Experimentally, Cd3As2 (I41/acd) has a formation enthalpy of -42 kJ/mol (solution calorimetry in KBr-bromine). Within GGA-PBE, α-Cd3As2 (#142) is found to have an enthalpy of formation of -0.11 eV per atom.
As measured, K2Ti6O13 (C2/m) has a volume of 12.73 Å³/atom (diffraction). jeppeite (K2Ti6O13) was studied in r²SCAN, where its volume equals 12.7 Å³/atom.
Within r2SCAN+U, spinel ZnCo2O4 is found to have a volume of 9.4 Å³/atom.
As measured, ZnAs (Pbca) has a band gap of 0.9 eV (diffuse reflectance). Within HLE17, ZnAs (Pbca) (on the r2SCAN structure) is found to have a calculated bandgap of 0.75 eV.
In experiments on BeH2 (phase not stated), the formation enthalpy is -4.6 kcal/mol (298.15 K). body-centered orthorhombic BeH2 was studied in B3LYP, where its enthalpy of formation equals -0.21 eV per atom.
In experiments on KLuW2O8 (C2/c), a = 10.576, b = 10.214, c = 7.487 Å (single crystal, single-crystal X-ray diffraction, on the paper's own axes). KLuW2O8 (#15) was studied in r2SCAN0, where its a equals 10.571 Å, its unit-cell parameter b equals 10.215 Å, its lattice parameter c equals 7.447 Å and its β equals 130.80 deg.
Measurements on LiTaO3 (R3c) find a band gap of 4.71 eV (UV absorption edge). Within r2SCANh, ferroelectric LiTaO3 is found to have a calculated bandgap of 5.25 eV.
Cs2Ag2TiS4 (P42/mcm) (on the r2SCAN+rVV10 structure) was studied in G0W0 from PBE, where its calculated minimum direct band gap equals 3.33 eV.
In experiments on Zr3Al (Pm-3m), a = 4.372 Å (Cu3Au type). Zr3Al (#221) was studied in HSEsol, where its a equals 4.334 Å.
Experimentally, BN (F-43m) has an electronic permittivity of 4.5 (zincblende). Within GGA-PBEsol, BN (#216) is found to have an electronic dielectric constant of 4.63.
Experimentally, Ag2WO4 (phase not stated) has a formation enthalpy of -965.71 kJ/mol. Ag2WO4 (#34) was studied in r²SCAN, where its enthalpy of formation equals -1.41 eV per atom.
Experimentally, CdMoTeO6 (P-421m) has a = 5.284 Å (tetragonal). Within HSE06+D3, CdMoTeO6 (#113) (remark: D3 may have made this false) is found to have an a of 5.228 Å and a lattice parameter c of 9.002 Å.
Experiment gives TlBiS2 (R-3m) a = 4.15 Å (rhombohedral). Within vdW-DF2, TlBiS2 (#166) is found to have an a of 4.282 Å and a lattice parameter c of 22.906 Å.
Within PBE0, Mn2ZnAs2 (P-3m1) (on the r2SCAN structure) is found to have a calculated bandgap of 1.71 eV.
When Ca2MgSi2O7 (P-421m) is measured, the C33 is 151 GPa (295 K, piezoelectric resonance), the C44 is 30 GPa (295 K, piezoelectric resonance) and the C66 is 54 GPa (295 K, piezoelectric resonance). Ca2MgSi2O7 (#113) was studied in GGA-PBEsol, where its single-crystal elastic constant C33 equals 152 GPa, its single-crystal elastic constant C44 equals 23.1 GPa and its single-crystal elastic constant C66 equals 59.1 GPa.
As measured, NiNb2O6 (Pbcn) has a band gap of 2.2 eV (columbite-type orthorhombic). Within HSE, NiNb2O6 (Pbcn) is found to have a calculated bandgap of 4.28 eV.
In the lab, MgCO3 (R-3c) shows a bulk modulus of 107 GPa (calcite structure, powder, 300 K, high-pressure energy-dispersive XRD). Within r2SCAN0, magnesite (MgCO3) (R-3c) is found to have a bulk modulus K of 123 GPa.
Experimentally, YbAs (Fm-3m) has a C44 of 47 GPa (NaCl structure, single crystal, Brillouin scattering). YbAs (Fm-3m) was studied in DFT-LDA, where its single-crystal elastic constant C33 equals 185 GPa, its single-crystal elastic constant C44 equals 19.3 GPa and its single-crystal elastic constant C66 equals 19.3 GPa.
In experiments on SrTiO3 (Pm-3m), the highest zone-centre phonon is 546 cm⁻¹ (cubic perovskite, earlier experimental reports). cubic SrTiO3 (Pm-3m) was studied in BLYP (remark: without LO-TO splitting), where its maximum zone-center phonon frequency (no LO-TO splitting) equals 497 cm^-1.
Experimentally, CoAs3 (Im-3) has a volume of 17.20 Å³/atom (diffraction). Within r2SCAN+rVV10, skutterudite CoAs3 is found to have a volume of 17.1 Å³/atom.
monoclinic TaNi3 was studied in r2SCAN-L, where its enthalpy of formation equals -0.34 eV per atom.
Experiment gives Cs4PbBr6 (R-3c) an optical gap of 3.94 eV (single crystal, 295 K, optical absorption). Within r2SCAN+D4, zero-dimensional perovskite Cs4PbBr6 (#167) is found to have a calculated minimum direct band gap of 4.28 eV.
Within r²SCAN, CsBiGeS4 (#14) is found to have an E_coh of 3.43 eV per atom.
Experimentally, As2O5 (P212121) has a formation enthalpy of -217.9 kcal/mol (291 K). As2O5 (#19) was studied in r²SCAN, where its enthalpy of formation equals -1.19 eV per atom.